Computed values

When cubic double perovskite ReCaBa₂O₆ is calculated with DFT (r2SCAN), the unit cell dimension a is 8.368 Å. Experimentally, it has a = 8.371 Å (diffraction). When an In(Ge) center (site 2 of 2) in monoclinic ordered Sn₀.₂₅Ge₀.₇₅O₂ (C2) (site fraction 1/6) is calculated with DFT-PBEsol, the unit cell dimension a is 7.197 Å, the b-axis length is 7.030 Å, the unit-cell parameter c is 7.601 Å, the doped-site bond distance d_avg, averaged over the 4 nearest neighbours is 2.031 Å and the volume change per atom is 4.297 %. We ran DFT (r2SCAN) on GeSi5 (C2) and found that its unit cell dimension a is 12.25 Å, its b-axis length is 5.476 Å and its unit-cell parameter c is 7.747 Å. When tetragonal AgMgBaGe₂ (I-4m2) is calculated with DFT (r2SCAN), the unit cell dimension a is 4.585 Å, the unit-cell parameter c is 11.24 Å, the density is 5.829 g/cc, the average nearest-neighbor distance is 2.822 Å and the separation of the closest pair of atoms is 2.554 Å. When Pb substituting for Sr (site 2 of 2) in Sr2GeS4 (P21/m) (1 in 8) is calculated with DFT-PBEsol, the unit cell dimension a is 6.675 Å, the b-axis length is 6.597 Å, the unit-cell parameter c is 8.150 Å, the doped-site bond distance d_avg, averaged over the 6 nearest neighbours is 2.997 Å and the volume change per atom is 0.054 %. When Al23RhO36 (Cm) is calculated with hybrid DFT (HSE06), the unit cell dimension a is 14.23 Å, the b-axis length is 8.761 Å and the unit-cell parameter c is 11.25 Å. We ran DFT (r2SCAN) on trigonal OsBaTeO₆ (P312) and found that its unit cell dimension a is 5.324 Å and its unit-cell parameter c is 5.731 Å. We ran DFT (r2SCAN) on A15 AuTa₃ and found that its unit cell dimension a is 5.210 Å. Measurements on it find a = 5.222 Å (Cr3Si type). We ran DFT-PBEsol on a Sn(Ni) center in L10 FeNi (P4/mmm) (25% Sn substitution) and found that its unit cell dimension a is 2.509 Å, its unit-cell parameter c is 3.799 Å, its doped-site bond distance d_avg, averaged over the 12 nearest neighbours is 2.569 Å and its volume change per atom is 10.88 %. We ran DFT (r2SCAN) on a Ba(La) center in monoclinic LaAcRb₂Se₄ (P2/m) (site fraction 1/4) and found that its unit cell dimension a is 7.901 Å, its b-axis length is 4.572 Å, its unit-cell parameter c is 8.423 Å, its doped-site bond distance d_avg, averaged over the 6 nearest neighbours is 3.265 Å and its volume change per atom is 1.729 %. When a Sc(Bi) center in rhombohedral Bi₂Te₃ (R-3m) (site fraction 1/14) is calculated with r²SCAN+rVV10, the unit cell dimension a is 4.375 Å, the unit-cell parameter c is 31.57 Å, the doped-site bond distance d_avg, averaged over the 6 nearest neighbours is 2.972 Å and the volume change per atom is -1.018 %. We ran DFT (r2SCAN) on monoclinic ordered Ga₀.₃₇₅Al₀.₆₂₅N (Pm) and found that its unit cell dimension a is 5.068 Å, its b-axis length is 6.269 Å and its unit-cell parameter c is 5.429 Å. We ran DFT (r2SCAN) on a S(O) center (next to 3 Sc) in orthorhombic Sc₂BaO₄ (Cmcm) (site fraction 1/24) and found that its unit cell dimension a is 3.323 Å, its b-axis length is 10.82 Å, its unit-cell parameter c is 10.95 Å, its doped-site bond distance d_avg, averaged over the 3 nearest neighbours is 2.434 Å and its volume change per atom is 4.241 %. We ran DFT (r2SCAN) on Ga2BAs2Sb (Cm) and found that its unit cell dimension a is 6.814 Å, its b-axis length is 11.63 Å and its unit-cell parameter c is 3.894 Å. We ran DFT (r2SCAN) on hexagonal VNb₂Ta₂N₅ (P-6m2) and found that its unit cell dimension a is 2.913 Å and its unit-cell parameter c is 14.16 Å. When rhombohedral ScYLa₂O₆ (R3) is calculated with DFT (r2SCAN), the unit cell dimension a is 5.937 Å and the unit-cell parameter c is 14.89 Å.